First-principles data

We ran MACE-MPA-0 (machine-learned potential) on cubic strontium titanate [Pm-3m, cubic] (-3% axial strain in the [111] direction) and found that its energy relative to the unstrained structure is 9.722 meV/atom and its uniaxial stress (tension positive) is -8.440 GPa.

We ran PW91 on rhombohedral AlIn [R-3m, rhombohedral] (remark: doubtful) and found that its average v_F is 13.64 10⁵ m/s.

When CuHgI4 [P-4m2] is calculated with DFT-LDA, the computed E_gap is 0.00 eV.

We ran GGA-PBE on tetragonal GeBiGaTe4 [I-4m2, tetragonal] and found that its density of states within about 0.2 eV of the Fermi energy is 0.561 states/eV per atom.

When Cd2Mg2S3Se [P3m1] is calculated with GGA-PBEsol, the volumetric mass density is 3.793 g/cm3, the avg. NN distance r_NN is 2.496 Å, the a-axis lattice constant is 4.123 Å, the cell parameter along the c axis is 13.34 Å and the ⟨d_NN⟩ (Mg site, 4-fold coordination) is 2.510 Å.

We ran GGA-PBE on LiSbTe2 [R-3m] (-1% biaxial strain in the (0001) plane) and found that its atomic volume is 28.4 Å^3/atom.

We ran GGA-PBE on cubic hafnium nitride [Fm-3m, cubic] (lattice parameters set to NbN values) and found that its avg. NN distance r_NN is 2.209 Å and its ⟨d_NN⟩ (Hf site, 6-fold coordination) is 2.209 Å.

We ran PBE+D3(BJ) on β-rhenium tetrachloride (+1% axial strain in the [001] direction) and found that its maximum first-shell bond length around chlorine is 2.463 Å and its mean transverse normal strain is -0.184 %.

We ran DFT-LDA on tetragonal Tl2Co3CrSe4 [P-4m2, tetragonal] (remark: doubtful) and found that its net magnetization is 0.37 μ_B/atom.

We ran RPBE on monoclinic NiPd2PtGe4 [Pm, monoclinic] (remark: doubtful: it includes the strain energy of another functional's geometry) and found that its E_f is -0.34 eV per atom.

When orthorhombic Al6Ni3Rh2Ru [Pmm2, orthorhombic] is calculated with GGA-PBEsol, the computed E_gap is 0.00 eV.

When orthorhombic Ru3Sb [Pmmn, orthorhombic] is calculated with GGA-PBEsol, the Debye characteristic temperature from elastic data is 347.6 K.

When tetragonal Mo2LaLiO8 [I-4, tetragonal] (under 2 GPa) is calculated with GGA-PBEsol, the computed minimum vertical band gap is 3.460 eV.

We ran GGA-PBEsol on cubic GeCO4 [F-43m, cubic] and found that its atomic volume is 15.0 Å^3/atom.

When CeO [Fm-3m] (-1% biaxial strain in the (111) plane) is calculated with GGA-PBEsol, the average v_F is 1.972 10⁵ m/s, the energy relative to the unstrained structure is 2.588 meV/atom and the direction-averaged in-plane stress σ_ip (positive for tension) is -2.476 GPa.

We ran GGA-PBEsol on orthorhombic AgRb2Sb [Cmcm, orthorhombic] ((100) in-plane biaxial strain of +1.6%) and found that its atomic volume is 37.5 Å^3/atom.

We ran GGA-PBEsol on trigonal Sc2TiLaO6 [P-3m1, trigonal] and found that its volumetric mass density is 4.713 g/cm3, its avg. NN distance r_NN is 2.082 Å, its a-axis lattice constant is 3.572 Å, its cell parameter along the c axis is 11.88 Å and its ⟨d_NN⟩ (Ti site, 6-fold coordination) is 2.180 Å.

When monoclinic InCu2ScO4 [C2/m, monoclinic] is calculated with PBE+U, the computed minimum vertical band gap is 1.721 eV.

We ran HSE03 on rhombohedral Ga2PAs [R3m, rhombohedral] (lattice parameters set to In2PAs values) and found that its computed E_gap is 0.00 eV. Experimentally, unstrained Ga2PAs (alloy, F-43m) has a band gap of 2.0 eV (300 K).

When hexagonal InPtY [P-62m, hexagonal] is calculated with r²SCAN, the atomic volume is 21.7 Å^3/atom.

We ran PET-OMat-S (machine-learned potential) on rhombohedral InGa4N5 [R-3m, rhombohedral] and found that its atomic volume is 10.4 Å^3/atom.

We ran PBEsol+D3 on LiAgGa2S4 [I-42m] (-1.2% biaxial strain in the (001) plane) and found that its computed E_gap is 1.64 eV.

When YInF6 [P4/mmm] is calculated with r²SCAN, the average electron effective mass is 0.59 m_0.

When tetragonal Sn2CdMgO4 [P4mm, tetragonal] is calculated with PBE0@PBE, the computed minimum vertical band gap is 2.602 eV.

When tetragonal SnZrBa2O6 [P4/mmm, tetragonal] (-2% axial strain in the [001] direction) is calculated with GGA-PBEsol, the a-axis lattice constant is 4.194 Å, the cell parameter along the c axis is 8.113 Å, the volumetric mass density is 6.756 g/cm3, the avg. NN distance r_NN is 2.227 Å, the min. Zr–1NN distance is 2.047 Å and the maximum first-shell bond length around zirconium is 2.097 Å.

When trigonal Be2HgCdS4 [P3m1, trigonal] (-1.5% axial strain in the [0001] direction) is calculated with GGA-PBEsol (remark: without LO-TO splitting), the highest Γ-point phonon frequency is 622 1/cm.

When InGaP2 [P3m1] (-2.4% biaxial strain in the (0001) plane) is calculated with PET-MAD-S 1.6 (machine-learned potential), the atomic volume is 22.1 Å^3/atom.

We ran GGA-PBEsol on orthorhombic Zr2CaBaO6 [Imm2, orthorhombic] (-2.25% strain along [100], no Poisson relaxation) and found that its computed minimum vertical band gap is 3.658 eV.

When monoclinic Ga4P3As [Cm, monoclinic] (+1.5% axial strain in the [010] direction) is calculated with GGA-PBE, the average electron effective mass is 0.08 m_0.

We ran rev-vdW-DF2 on cubic Pb3La [Pm-3m, cubic] (lattice parameters set to LaSn3 values) and found that its bulk elastic modulus is 66 GPa.

We ran DFT-LDA on GeC [P63/mmc] (started as NiAs type) (remark: doubtful: it includes the strain energy of another functional's geometry) and found that its E − E(P63/mmc) is 408.3 meV/atom.

When cubic stannous fluoride [Fm-3m, cubic] is calculated with GGA-PBEsol, the atomic volume is 16.0 Å^3/atom. In experiments on SnF2 (P212121), the volume is 18.11 Å³/atom (diffraction).